Computed values

SrBaSi in No. 62, neutral Sr antisite on the Ba site, 24-atom supercell; hybrid DFT (HSE06); calculated width of the largest electronic gap close to EF 0.411 eV; calculated gap between the highest occupied and lowest unoccupied levels 0.411 eV
Y₂CS in No. 194, As-for-C substitution, 1/8 substitution; DFT (r2SCAN); calculated width of the largest electronic gap close to EF 0.232 eV; calculated gap between the highest occupied and lowest unoccupied levels 0.000 eV
KYGeS4 in P21; HISS; calculated width of the largest electronic gap close to EF 4.075 eV; calculated gap between the highest occupied and lowest unoccupied levels 4.075 eV; vs observed: band gap = 3.15 eV
ordered ZnS₀.₇₅Te₀.₂₅ in No. 115, neutral Zn antisite on the Te site, 32-atom supercell; DFT-LDA; calculated width of the largest electronic gap close to EF 0.575 eV; calculated gap between the highest occupied and lowest unoccupied levels 0.575 eV
TiGeTe₄ in No. 36; r2SCAN0; calculated width of the largest electronic gap close to EF 1.653 eV; calculated gap between the highest occupied and lowest unoccupied levels 1.653 eV
InCdGaF6 in P312; hybrid DFT (HSE06); calculated width of the largest electronic gap close to EF 3.694 eV; calculated gap between the highest occupied and lowest unoccupied levels 3.694 eV
ordered In₀.₅Al₀.₅I₂ in No. 11; optB88-vdW; calculated width of the largest electronic gap close to EF 2.812 eV; calculated gap between the highest occupied and lowest unoccupied levels 2.812 eV
PbGa₂Br₆ in No. 146, Ge-for-Ga substitution (site 1 of 2), 1/8 substitution; HSE06+D3(BJ); calculated width of the largest electronic gap close to EF 1.489 eV; calculated gap between the highest occupied and lowest unoccupied levels 1.275 eV; total spin magnetic moment of the cell 1 Bohr magnetons; highest spin moment of any atom 0.261 Bohr magnetons